DFT results

Compound, Symmetry, System, experiment, Functional, Remark, Result
Mg5CaSbAs3, P3m1, -, -, r²SCAN, -, "electron mass in the lightest direction 0.28 mₑ; electron mass in the heaviest direction 1.11 mₑ; density-of-states mass of the electrons 1.57 mₑ; electrons' distance to the next band at their edge 0.54 eV; electrons' least distance to the next band, among the states near their edge 0.15 eV; hole mass in the lightest direction 0.48 mₑ"
Cu3P, P63/mmc, -, Cu3P (P63cm): volume = 12.61 Å³/atom (diffraction), r2SCAN+rVV10, -, volume 12.3 Å³/atom
Mg2Al2Se5, P-3m1, -, -, derived from G0W0 from r2SCAN, -, theoretical mismatch between the G0W0 gap and 2.3 eV 0.50 eV
half-Heusler AgMgSb, -, -, -, r²SCAN, -, phonon-limited resistivity at 300 K along the best direction in r2SCAN 33.03 μΩ cm; ratio of the highest to the lowest resistivity by direction in r2SCAN 1; phonon-limited resistivity at 77 K by Ziman's formula in r2SCAN 6.63 μΩ cm; rise of the phonon-limited resistivity with temperature at 300 K in r2SCAN 0.35 % per K; Drude lifetime of the electrons at 300 K in r2SCAN 24.4 fs; plasma energy in r2SCAN 2.46 eV
Ga2InSe3, C2/m, -, -, r2SCAN+rVV10, -, density 5.14 g/cm³; energy above competing phases 16 meV/atom; cohesive energy 3.46 eV/atom
In2ZnLi2, I41/amd, -, -, "r2SCAN, for the best-conducting or the mean polarisation", -, energy of the lowest plasmon for the best-conducting or the mean polarisation 2.33 eV
AgGeBSe4, I-4, -, -, r2SCAN+rVV10, -, density 5.25 g/cm³; cohesive energy 3.70 eV/atom
Li4ScSeBr5, C2/m, -, -, r²SCAN, -, net magnetic moment 0.00 μB/atom
InThLa2, P4/mmm, -, -, r²SCAN, -, density 8.18 g/cm³; cohesive energy 4.34 eV/atom; states at Fermi level 1.329 per eV per atom
C14 Ru2Sc, -, -, -, r2SCAN+rVV10, -, density 8.55 g/cm³; energy above competing phases -20 meV/atom; cohesive energy 6.25 eV/atom; states at Fermi level 1.00 per eV per atom
AlGeO3, P-31m, -, -, "an independent-particle absorption spectrum (r2SCAN+rVV10, shifted to G0W0's gap)", -, theoretical height of the onset of absorption above the band gap 0.02 eV
RhBaH3, Pm-3m, -, -, r²SCAN, the magnetic order is undecided, largest atomic moment 0.07 μB; magnetisation 0.03 T; size of the spin polarisation at Fermi level 3 %; lead of parallel spins over the best other order 1.4 meV per magnetic atom
FeCa3As3, Pnma, -, -, "r2SCAN, averaged at 300 K", -, mean hole mass 3.46 mₑ
Ga2S3, Imm2, -, "Ga2S3 (Cc): cohesive energy = 3.92 eV per atom (heats of formation); Ga2S3 (monoclinic, Cc): density = 3.7 g/cm³ (298 K)", r²SCAN, -, density 3.56 g/cm³; energy above competing phases -29 meV/atom; cohesive energy 3.72 eV/atom
NbNaBr3Cl5, P1, -, -, optB86b-vdW, -, net magnetic moment 0.00 μB/atom
NbCr4N5, P-6m2, -, -, r²SCAN, -, density-of-states mass of the electrons 1.71 mₑ; electron mass in the lightest direction 0.56 mₑ; electron mass in the heaviest direction 2.16 mₑ; electrons' distance to the next band at their edge 0.04 eV; density-of-states mass of the holes 0.64 mₑ; hole mass in the lightest direction 0.38 mₑ
Ge2SbTe3Cl, R3m, -, -, "an independent-particle absorption spectrum (r2SCAN+rVV10, shifted to HSE06's gap)", -, limiting solar efficiency of a film 100 nm thick 28.1 %; birefringence at 589 nm 1.901; refractive index at 589 nm 5.35; theoretical height of the onset of absorption above the band gap 0.05 eV
KRhTe2, R-3m, -, -, r2SCAN+rVV10, -, density 5.97 g/cm³; energy above competing phases 15 meV/atom; cohesive energy 3.66 eV/atom
CaLi4As2, P63/mmc, -, -, r²SCAN, -, volume 18.0 Å³/atom
La5B2O2N4, C2/m, -, -, r2SCAN+rVV10, -, "spin polarisation of the current, negative for the minority spin 0.0 %; root-mean-square Fermi velocity 4.44 10⁵ m/s; lowest plasma frequency of any direction 1.88 eV; resistivity times mean free path 30.8 10⁻¹⁶ Ω m²; resistivity times mean free path, along the best axis 19.3 10⁻¹⁶ Ω m²; resistivity times mean free path, along the worst axis 56.3 10⁻¹⁶ Ω m²"
Cd7Sc, Cmcm, -, -, r²SCAN, -, formation energy -0.13 eV/atom
BeP2O4F4, C2, -, -, PBE0, -, volume 16.9 Å³/atom
Au3K3P2, R-3m, -, -, r²SCAN, -, volume 26.9 Å³/atom
Rb2PdC2, P-31m, -, -, the Bethe-Salpeter equation (on r2SCAN's bands), -, binding energy of the lowest singlet exciton by the Bethe-Salpeter equation 0.618 eV; height of the first bright exciton above the lowest singlet 75 meV; separation of the lowest singlet from the first that isn't dark 75 meV; total oscillator strength of the first bright exciton 4.11 per nm³; best-polarised oscillator strength of the first bright exciton 12.3 per nm³; height of the lowest singlet exciton above the lowest triplet 182.3 meV
AlMo2Hf, Fm-3m, -, -, r²SCAN, -, net magnetic moment 0.00 μB/atom
Ca2NI, R-3m, -, -, r2SCAN+rVV10, -, density 4.09 g/cm³; energy above competing phases -106 meV/atom; cohesive energy 4.09 eV/atom
LaSr2SbO6, P21/c, -, -, r²SCAN, -, volume 15.1 Å³/atom
Sc2C3N6, C2/m, "gap: HSE06, wavelength: 589, thickness: 500", -, "an independent-particle absorption spectrum (r2SCAN, shifted to HSE06's gap)", -, theoretical height of the onset of absorption above the band gap 0.34 eV; spread of the onset of absorption between polarisations 0.10 eV; absorption coefficient at 589 nm 0.00 per μm; limiting solar efficiency of a film 500 nm thick 0.0 %; refractive index at 589 nm 2.13; birefringence at 589 nm 0.882
HfSe2Cl2, C2/m, -, -, derived from perturbation theory for the dielectric response (r2SCAN), -, largest principal refractive index 2.59; largest principal Born charge of Hf 5.10 e
MnTlSe2, I-4m2, -, -, r²SCAN, -, net magnetic moment 1.00 μB/atom
PdCa2BN2, P4/mmm, -, -, r²SCAN, -, net magnetic moment 0.00 μB/atom
AlBO3, R-3c, -, -, "an independent-particle absorption spectrum (r2SCAN, shifted to HSE06's gap)", -, "photon energy at which absorption reaches 1 per μm 7.22 eV; electronic permittivity by independent particles 3.73; long-wave birefringence by independent particles 0.021; long-wave refractive index by independent particles 1.93; birefringence at 589 nm, if that lies below the direct gap 0.023; refractive index at 589 nm, if that lies below the direct gap 1.95"